Q: What does GGA-PBEsol give for CuGaIrPd [F-43m] (+2% biaxial strain in the (001) plane)?
A: The density of states N(E) averaged over approximately EF ± 0.2 eV is 0.348 states/eV per atom, the avg. Fermi velocity vF is 5.769 10⁵ m/s, the E(ε) − E(0) is 6.208 meV atom⁻¹ and the mean in-plane stress (negative in compression) is 3.947 GPa.

Task: estimate the r²SCAN result for ScAlN2 [P-3m1].
Answer: heat of formation -1.76 eV per atom

Task: estimate the GGA-PBEsol result for CoFePt4Ta2 [Cmmm].
Answer: volume per atom 14.4 A^3/atom

Measurements on unstrained Bi2O2Se (I4/mmm) find a thermal conductivity of 1 W/(m K) (polycrystal, 295 K, measured total). Measurements on unstrained Bi2O2Se (I4/mmm) find a thermal conductivity of 1.74 W/(m K) (single crystal, in the basal plane, 300 K, frequency-domain thermoreflectance) and a thermal conductivity of 0.92 W/(m K) (single crystal, along c, 300 K, frequency-domain thermoreflectance).
Q: What does PET-MAD-S 1.6 (machine-learned potential) give for Bi2O2Se (bismuth oxyselenide) [I4/mmm] (-1.5% biaxial strain in the (110) plane)?
A: The average κL at 300 K is 2.838 W/mK, the κL perpendicular to c at 300 K is 3.404 W/mK, the phonon thermal conductivity along the c-axis at 300 K is 1.705 W/mK and the direction-averaged lattice contribution to the thermal conductivity at 300 K with every element isotopically pure is 2.859 W/mK.

Task: estimate the SOGGA11 result for TlPO4 (thallium(III) phosphate) [Cmcm].
Answer: calculated band gap 1.61 eV

Q: What does rev-vdW-DF2 give for ordered HfIn0.5Al0.5 [I-4m2]?
A: The volume per atom is 20.6 A^3/atom.

Measurements on SiC (R3m) find a volume of 10.33 Å³/atom (diffraction).
Task: estimate the GFN1-xTB (tight binding) result for 4H-silicon carbide [P6_3mc].
Answer: volume per atom 11.3 A^3/atom

Q: What does r²SCAN give for AsAuIn2Te2 [I-4m2]?
A: The lowest zone-centre optic mode frequency (negative when imaginary) is 16.82 1/cm.

Task: estimate the GGA-PBEsol result for Ba2ZrFeO6 [Fm-3m].
Answer: density of states N(E) averaged over approximately EF ± 0.2 eV 0.385 states/eV per atom, spin polarization near the Fermi level -99.90 % and maximum spin magnetic moment on a single atom 1.619 μ_B

In the lab, TiO2 (P42/mnm) shows a volume of 10.39 Å³/atom (300 K, diffraction).
Q: What does HSE give for TiO2 (titania) [C2/m]?
A: The volume per atom is 11.6 A^3/atom.

Q: What does r2SCAN+D3(BJ) give for Ba3MoO6 [C2/m] (+2% biaxial strain in the (010) plane)?
A: The static εr is 38.1.

Task: estimate the HSE result for LaFeIrSi2 [I-4m2].
Answer: calculated band gap 0.00 eV

Task: estimate the LAK result for Be2MgP2 [P-3m1].
Answer: calculated band gap 1.23 eV

Task: estimate the SevenNet-0+D3(BJ) (machine-learned potential) result for Zr2SnS5Se [P3m1].
Answer: elastic tensor component C44 13.14 GPa and Poisson's ratio (Hill) 0.279

Task: estimate the r²SCAN result for ordered AgBTe0.5SSe0.5 [C2] (+1.2% biaxial strain in the (001) plane).
Answer: volume per atom 18.8 A^3/atom

Q: What does mBEEF give for MgMoTeO6 [P312]?
A: The calculated band gap is 1.44 eV.

Task: estimate the vdW-DF3-opt2 result for GePTe3 [R-3].
Answer: volume per atom 28.6 A^3/atom

Experimentally, Cu2Se (F-43m) has a volume of 16.60 Å³/atom (diffraction).
Q: What does DFT-LDA give for Cu2Se (cuprous selenide) [Pn-3m]?
A: The volume per atom is 21.7 A^3/atom.

Task: estimate the DFT-LDA result for WSn2 [I4/mcm].
Answer: heat of formation 0.13 eV per atom

Task: estimate the r²SCAN result for Ba2O5RbTa [Immm] (+0.8% biaxial strain in the (010) plane).
Answer: E(ε) − E(0) 1.451 meV atom⁻¹ and mean in-plane stress (negative in compression) 1.613 GPa

Q: What does HSE give for Nb2TiSiC4 [P3m1] (+1.5% shear strain between [1-100] and [0001])?
A: The E(ε) − E(0) is 0.484 meV atom⁻¹ and the τ is 0.983 GPa.

Task: estimate the optB86b-vdW result for NbPt2 [Immm] (+3% uniaxial strain along [010]).
Answer: density of states N(E) averaged over approximately EF ± 0.2 eV 0.554 states/eV per atom, avg. Fermi velocity vF 6.211 10⁵ m/s, E(ε) − E(0) 9.681 meV atom⁻¹ and uniaxial stress (tension positive) 6.681 GPa

Q: What does HSE give for Bi3Fe2Ni2SbZr4 [C2]?
A: The lowest zone-centre optic mode frequency (negative when imaginary) is 75.82 1/cm.

Q: What does GGA-PBEsol give for ordered Mg0.8Zn0.2S0.4Te0.2Se0.4 [Cm]?
A: The average electron effective mass is 0.19 m_e.

Q: What does r²SCAN give for ST12 germanium (+3% biaxial strain in the (001) plane, other dimensions held)?
A: The E(ε) − E(0) is 20.32 meV atom⁻¹ and the mean in-plane stress (negative in compression) is 4.817 GPa.

Q: What does r2SCAN+D3(BJ) give for ordered MoSSe0.5Te0.5 [Cm] (-1% biaxial strain in the (100) plane)?
A: The largest S–ligand distance in the first coordination shell is 2.412 Å and the strain along the (100) plane normal is 0.589 %.

Q: What does DFT-LDA give for ordered Mg0.25Cd0.5Zn0.25S [P-42m]?
A: The heat of formation is -0.94 eV per atom.

Task: estimate the DFT-LDA result for F6LiLuRb2 [Fm-3m].
Answer: calculated smallest valence-to-conduction band gap at the same k-point 6.303 eV

In the lab, unstrained CuO2Y (phase not stated) shows an optical gap of 3.5 eV.
Q: What does HSE give for 2H delafossite CuO2Y (+0.8% biaxial strain in the (10-10) plane)?
A: The calculated band gap is 3.99 eV.

Task: estimate the r²SCAN result for AlAs3BGa [P3m1].
Answer: harmonic average of the effective mass of holes over crystal directions 0.172 m_e

Task: estimate the r²SCAN result for HfIn2MgO6 [R3] (-4.5% uniaxial strain along [11-20]).
Answer: volume per atom 11.9 A^3/atom

Task: estimate the HSE result for La2InSi [Amm2].
Answer: density of states N(E) averaged over approximately EF ± 0.2 eV 0.803 states/eV per atom and avg. Fermi velocity vF 2.794 10⁵ m/s